Simulation summary

Experimentally, HfSiO4 (amorphous) has a band gap of 6.0 eV. Calculations on HfSiO4 [P-421m] with r²SCANh yield a computed bandgap energy of 4.64 eV.
Calculations on an ultrathin sheet of tin disulfide (in-plane εxx = εyy = +1.5%) with DFT (PBE) yield a computed bandgap energy of 1.60 eV.
Calculations on orthorhombic Zr₂O₃S [Pmm2, No. 25] (under biaxial strain of +2% in the (001) plane) with DFT (PBE) yield a computed bandgap energy of 1.94 eV.
Calculations on monoclinic SiCO₄ [P2, No. 3] with HSE06@PBE yield a computed bandgap energy of 8.62 eV.
Calculations on orthorhombic CsBaI₃ [Pnma, No. 62] (-2.25% uniaxial strain parallel to [001]) with HSE06@PBE yield a computed bandgap energy of 4.70 eV.
As measured, unstrained GaP0.4As0.6 (alloy, F-43m) has a band gap of 1.91 eV (300 K). With PBEsol+D3, we obtain for orthorhombic ordered GaP₀.₄As₀.₆ [Imm2, No. 44] (-1% uniaxial strain parallel to [010]) a computed bandgap energy of 1.02 eV.
With GW (G0W0 from PBE), we obtain for tetragonal ordered Hf₀.₅Zr₀.₅O₂ [I4̄m2, No. 119] a computed bandgap energy of 5.90 eV.
Calculations on monoclinic In₂GaAlAs₄ [Pm, No. 6] (under biaxial strain of -3% in the (100) plane) with HSE06 hybrid DFT yield a computed bandgap energy of 0.71 eV.
Experiment gives GeS (Pnma) a band gap of 1.65 eV. With DFT (PBE), we obtain for rhombohedral germanium monosulfide [R3m, No. 160] a computed bandgap energy of 0.52 eV.
With DFT (PBEsol), we obtain for antifluorite dimagnesium carbide (-1.2% uniaxial strain parallel to [001]) a computed bandgap energy of 0.62 eV.
With DFT (PBEsol), we obtain for tetragonal RbNaO [P4/nmm, No. 129] a computed bandgap energy of 0.88 eV.
With DFT (PBEsol), we obtain for WMoC [P3m1] (-4.5% uniaxial strain along [1-100], other dimensions held) a computed bandgap energy of 0.00 eV.